Compound & Space group & Case & Theory & Computed minimum direct energy gap [eV] & lab value \\
\hline
Hf$_2$ZrTiO$_8$ & P$\bar{4}$2m & - & HSE06 & 5.240 & - \\
Cs2O & R-3m & -3% biaxial strain in the (0001) plane & r²SCAN & 1.294 & unstrained Cs2O (R-3m): smallest direct gap = 2.2 eV (powder, 4.2 K, optical absorption) \\
CaSnO$_2$Se & Amm2 & P = 10 GPa & PBE & 0.952 & - \\
orthorhombic silicon(IV) sulfide & - & P = 2 GPa & HSE06 & 3.987 & - \\
Zn$_2$Cd$_4$SeTe$_5$ & Pmm2 & (010)-plane biaxial strain: +2.4% & PBE0@PBE & 1.839 & - \\
GaN & P63/mmc & - & HSE06@PBE & 2.425 & GaN (P63mc): band gap = 3.4 eV (bulk) \\
cadmium monosulfide & P6$_3$/mmc & - & HSE06@PBE & 1.388 & CdS (wurtzite, P63mc): band gap = 2.42 eV (at Γ) \\
Ba$_2$ZrTiO$_6$ & P4/mmm & uniaxially strained by +3% along [001], zero transverse strain & PBEsol0 & 4.091 & - \\